Simulation summary

uranium diboride in P6/mmm; r2SCAN; formation energy per atom: -0.60 eV per atom [measured: formation enthalpy = -161.6 kJ/mol (298 K)]
celestine (SrSO4) in Pnma, on the r2SCAN structure; RPA; formation energy per atom: -2.42 eV per atom [measured: formation enthalpy = -345.3 kcal/mol (celestite, 298 K)]
Tl2Hg3Te4 in C2/c; r2SCAN+D4; formation energy per atom: -0.26 eV per atom
bismuth tellurochloride in P6_3mc; revTPSS; formation energy per atom: -0.61 eV per atom [measured: formation enthalpy = -165 kJ/mol (give or take 0.023, at 298 K, from vapour pressures)]
claudetite (arsenic(III) oxide); r2SCAN; formation energy per atom: -1.25 eV per atom [measured: formation enthalpy = -313 kcal/mol for As4O6 (monoclinic, 298 K)]
antifluorite beryllium carbide; PET-OMATPES (a learned potential that was trained on r2SCAN), at its own relaxed structure and not DFT's; formation energy per atom: -0.31 eV per atom [measured: formation enthalpy = -117.2 kJ/mol (298 K)]
KI in Fm-3m; HSE06; formation energy per atom: -1.63 eV per atom [measured: formation enthalpy = -78.3 kcal/mol (NaCl type, 298 K)]
Na2ZnGe2Se6 in I4/mcm; r2SCAN; formation energy per atom: -0.74 eV per atom
CsCuZrS3 in Cmcm; SCAN; formation energy per atom: -1.51 eV per atom
monoclinic copper(II) fluoride; PBE0; formation energy per atom: -1.87 eV per atom [measured: formation enthalpy = -1.875 eV/atom (298 K)]
Ba2GdInTe5 in Cmc2_1; vdW-DF3-opt2; formation energy per atom: -1.34 eV per atom
Rh2FeSn in I4/mmm; vdW-DF-cx; formation energy per atom: -0.28 eV per atom